Calculated properties

When orthorhombic HfVO₄ [Cmmm] (+1.5% biaxial strain parallel to (001)) is calculated with PBEsol, the net spin moment is 0.2 μB/atom. We ran PBEsol on CrFeCoSi [F-43m] (at 20 GPa) and found that its calculated bandgap is 0.0 eV. When Sn (tetragonal, I41/amd) is measured, the bulk modulus is 57 GPa (isothermal). We ran PBE+rVV10L on face-centered cubic Sn and found that its bulk modulus is 50 GPa. When cubic Au [Fm-3m] is calculated with revTPSS, the DOS within ~0.2 eV of EF is 0.279 states/eV per atom and the Fermi velocity averaged over the Fermi surface is 13.57 10⁵ m/s. Experimentally, unstrained RuSi (P213) has a band gap of 0.31 eV (activated resistivity). We ran HSE06@PBE on FeSi-type RuSi [P2₁3] (+1.2% biaxial strain parallel to (001)) (remark: doubtful: the step to a band edge, which was taken from another method's bands, may not hold here) and found that its calculated bandgap is 0.2 eV. We ran PBE+D3(BJ) on K5CuS3 [P-62m] and found that its calculated Eg^dir is 0.628 eV. We ran PBEsol on rhombohedral CdZnTe₂ [R-3m] and found that its volume per atom is 25 Å3/atom. We ran HSE06@PBE on scheelite CaWO₄ (-1% biaxial strain parallel to (001)) and found that its calculated Eg^dir is 5.835 eV. When monoclinic Mg₃Zn₅O₈ [Pm] (under uniaxial strain of +2% in the [001] direction, other dimensions fixed) is calculated with LDA, the calculated bandgap is 1.5 eV. We ran PBEsol on MoTiCN [Pm] and found that its DOS within ~0.4 eV of EF is 0.334 states/eV per atom. When TaNbCo6 [P4/mmm] (at 16 GPa) is calculated with PBE, the DOS within ~0.2 eV of EF is 0.893 states/eV per atom. We ran LDA on alpha-quartz SiO2 [P3221] (+1% biaxial strain in the (0001) plane, other dimensions held) (remark: doubtful) and found that its reciprocal of the direction-averaged inverse hole effective mass is 3.118 m₀. When orthorhombic Ba₂InCrO₅ [Ima2] is calculated with r2SCAN, the net spin moment is 0.0 μB/atom. When Hf2Zr4CB5 [P3m1] (-1% uniaxial strain along [0001]) is calculated with PBEsol, the mean lateral strain ε_lat is 0.346 %. We ran LDA on orthorhombic MoSeTe [Pmmn] and found that its reciprocal of the direction-averaged inverse hole effective mass is 1.478 m₀. When monoclinic In₂GaAlN₄ [Cm] is calculated with PBE, the calculated Eg^dir is 0.780 eV. When hexagonal Ti₃Co₃Ge₂Si [P-62m] (-0.5% biaxial strain parallel to (0001)) is calculated with PBE (remark: doubtful: the average over energy may be far from the value at the Fermi level itself, and can even change the other way), the DOS within ~0.2 eV of EF is 0.817 states/eV per atom. We ran r2SCAN on tetragonal CsRbSn₂Br₆ [P4/mmm] (+1% biaxial strain parallel to (100)) and found that its length of lattice vector c is 23.56 angstrom, its crystal density is 3.851 g/cm^3, its average nearest-neighbor distance ⟨dNN⟩ is 3.157 angstrom, its shortest Br nearest-neighbour distance is 2.907 angstrom, its longest Br bond length in the first coordination shell is 2.978 angstrom and its strain along the (100) plane normal is -0.284 %. We ran rev-vdW-DF2 on hexagonal MoVS₄ [P-6m2] (remark: doubtful: it includes the strain energy of another functional's geometry) and found that its E_form is -1.0 eV atom⁻¹. We ran PBE on trigonal InAl₄GaN₆ [P3m1] (+3% biaxial strain parallel to (10-10)) and found that its reciprocal of the direction-averaged inverse hole effective mass is 0.702 m₀. In the lab, unstrained Co (P63/mmc) shows a saturation moment per atom of 1.72 μB (from saturation magnetisation). When hcp Co [P63/mmc] (+1.6% biaxial strain in the (0001) plane, other dimensions held) is calculated with PBE, the net spin moment is 1.6 μB/atom. We ran r2SCAN on orthorhombic PbBiFeTiO₆ [Imm2] (-1% biaxial strain parallel to (100)) and found that its reciprocal of the direction-averaged inverse hole effective mass is 0.529 m₀, its maximum local spin moment is 4.021 μ_B, its E_strained − E_unstrained is 1.980 meV/atom and its half-trace of the in-plane stress tensor (compression negative) is -2.003 GPa. When cubic BaCdFeH₆ [F-43m] is calculated with PBEsol (remark: without LO-TO splitting), the highest Γ-point phonon frequency is 1703 cm⁻¹. We ran LDA on trigonal GeTa₂C₂Sn [P3m1] (under biaxial strain of +1% in the (0001) plane, other dimensions fixed) and found that its average nearest-neighbor distance ⟨dNN⟩ is 2.166 angstrom, its shortest C nearest-neighbour distance is 2.031 angstrom and its longest C bond length in the first coordination shell is 2.132 angstrom.